Simulation summary

With PBEsol, we obtain for FeAl<sub>3</sub>N<sub>4</sub> [P6<sub>3</sub>mc] a mean atomic volume of 10.7 A^3/atom.
With r²SCAN, we obtain for V4O9 [Pnma] a bulk modulus B of 119 GPa.
Calculations on Nd<sub>2</sub>Cr<sub>3</sub>O<sub>12</sub> [C2/c] with r2SCAN+U yield a formation enthalpy of -2.37 eV atom⁻¹.
Calculations on Be<sub>8</sub>BC<sub>3</sub> [Pm-3m] (spin-orbit: if heavy) with phonons alone in r2SCAN, at 300 K yield a phonon-limited electrical resistivity at 300 K of 9.61 μΩ-cm and a conduction-electron mean free path at 300 K calculated with r2SCAN plus any correction for spin-orbit interaction of 18.3 nm.
With r2SCAN+rVV10, we obtain for ReB<sub>2</sub>S<sub>4</sub> [P-1] (temperature: 300) a mean κ<sub>lat</sub> at 300 K with no phonon–isotope scattering (r2SCAN phonon BTE) of 62.04 W/m-K, a four-phonon scattering fraction for heat-carrying modes at 300 K from the Boltzmann transport equation with r2SCAN of 2.0 % and a thermal-conductivity-weighted median phonon mean free path at 300 K from r2SCAN BTE calculations of 153.4 nm.
Calculations on the (30-31) face of ZrNi<sub>2</sub>Be<sub>3</sub> [P6/mmm] with r2SCAN+rVV10 yield a surface formation energy of 2.78 J m-2.
Calculations on Ba<sub>3</sub>PbNiCrRe<sub>2</sub>O<sub>12</sub> [R3m] with r²SCAN yield a formation enthalpy of -2.21 eV atom⁻¹.
With Meep, on r2SCAN with the gap of HSE06, we obtain for Ba<sub>2</sub>ReH<sub>7</sub> [Fmm2] an extinction ratio of the wire grid at 193 nm of 23.8 dB and a wire grid polarizer transmission (193 nm) of 26 %.
Calculations on Ti<sub>2</sub>NbRe [F-43m] with r²SCAN yield a highest magnetic moment on any atom of 1.13 μ_B, a J<sub>s</sub> of 0.44 T, a magnitude of the spin polarization at the Fermi level of 9 % and an energetic preference for ferromagnetism over the lowest-lying alternative ordering of 30.8 meV per magnetic atom.
With HSE06, we obtain for zirconium dibromide [R-3m] a computed band gap E<sub>g</sub> of 1.10 eV.
With Boltzmann equation in PET-MAD, on a structure that the potential relaxed and DFT didn't, we obtain for MgP2N4 [I-4] (temperature: 300) a wave-like tunneling fraction of κ<sub>L</sub> at 300 K from the Boltzmann transport equation with a machine learning potential of 1.00 %, a relative contribution of four-phonon processes to the scattering of heat-carrying modes at 300 K, from the Boltzmann transport equation with a machine-learned potential of 5.0 %, a thermal-conductivity-weighted median phonon mean free path at 300 K from the BTE with a machine-learning interatomic potential of 132.7 nm, a κ<sub>L</sub> along a at 300 K (MLIP, BTE) of 28.52 W/m-K, a κ<sub>ph</sub>,b (300 K, MLIP + BTE) of 28.52 W/m-K and a c-axis κ<sub>lat</sub> at 300 K from Boltzmann transport with a machine-learned force field of 27.86 W/m-K.
With r²SCAN, we obtain for the (10-2) face of Ti<sub>4</sub>O<sub>5</sub>N<sub>2</sub> [P-1] a valence band maximum below the vacuum level of 6.91 eV.
With r²SCAN, we obtain for Pt2Ga2O7 [C2/m] a bulk modulus B of 77 GPa.
With r2SCAN+U, we obtain for LiCrGe<sub>2</sub>O<sub>6</sub> [R-3] a mean atomic volume of 10.8 A^3/atom. In experiments on LiCrGe2O6 (P21/c), the volume is 10.79 Å³/atom (295 K, diffraction).
With HSE06, we obtain for LiGaWMo<sub>2</sub>O<sub>8</sub> [Cm] a mean atomic volume of 10.9 A^3/atom.
Calculations on AgGeSbSe3 [P21/c] with r2SCAN with the gap of HSE06, with independent particles yield a n<sub>max</sub> at 1550 nm of 3.60.
With r²SCAN, we obtain for Cu2GeTe3 [Pnma] (remark: without spin-orbit coupling) a computed band gap E<sub>g</sub> of 0.00 eV.
With r²SCAN, we obtain for MgAl<sub>2</sub>SiN<sub>4</sub> [I-42m] a total magnetic moment per atom of 0.00 μ_B/atom.
Calculations on Fe8Co7Pd [Pm-3m] with r²SCAN yield a mean atomic volume of 11.8 A^3/atom.
With r²SCAN, we obtain for the (10-11) face of phosphorus oxynitride [R32] a surface formation energy of 1.00 J m-2.
With r2SCAN+rVV10, we obtain for the (010) face of beta-LiAsSe<sub>2</sub> a surface formation energy of 0.33 J m-2.
Calculations on Li2CuVSe4 [P-42m] with r²SCAN yield a total magnetic moment per atom of 0.00 μ_B/atom.
With r2SCAN+rVV10, we obtain for Be4GeTe5 [P3m1] a mean atomic volume of 23.5 A^3/atom.
Calculations on Mg<sub>4</sub>Ag<sub>3</sub> [I4/mmm] with r²SCAN yield a crystal density of 5.36 g/cm^3, a decomposition energy (negative if stable) of 2 meV/atom, a cohesive energy of the solid of 2.39 eV atom⁻¹ and a Fermi-level density of states of 0.27 per eV per atom.
With the Boltzmann equation for a metal (r2SCAN, scaled by Ziman's formula, with PBEsol's spin-orbit correction), we obtain for Mg4IrPd [I422] (spin-orbit: if heavy) a phonon-limited resistivity at 77 K from the Ziman formula (r2SCAN, including any spin-orbit correction) of 1.25 μΩ-cm.
Calculations on La<sub>2</sub>NiO<sub>4</sub> [P4<sub>2</sub>/ncm] with r2SCAN+U yield a bulk modulus B of 137 GPa.
Calculations on Ag3AsS4 [Pmn21] with r²SCAN yield a crystal density of 4.84 g/cm^3, a decomposition energy (negative if stable) of -2 meV/atom and a cohesive energy of the solid of 3.06 eV atom⁻¹.
Calculations on the (11-2) face of Cu<sub>2</sub>HgGeTeS<sub>3</sub> [Cm] with r2SCAN+rVV10 yield a surface formation energy of 0.55 J m-2.
With r²SCAN, we obtain for η-Zr<sub>3</sub>V<sub>3</sub>O a mean atomic volume of 15.9 A^3/atom. As measured, Zr3V3O (Fd-3m) has a volume of 16.09 Å³/atom (diffraction).
With r²SCAN, we obtain for MgPo<sub>2</sub> [Pnnm] a formation enthalpy of -0.46 eV atom⁻¹.
With r2SCANh, we obtain for Cs2FeO4 [Pnma] a computed band gap E<sub>g</sub> of 3.11 eV.
Calculations on ordered K<sub>0.5</sub>Na<sub>0.5</sub>AuO<sub>2</sub> [C2/m] (temperature: 300) with HSE06 yield a lattice thermal conductivity along the c axis at 300 K (BTE, HSE06) of 2.58 W/m-K.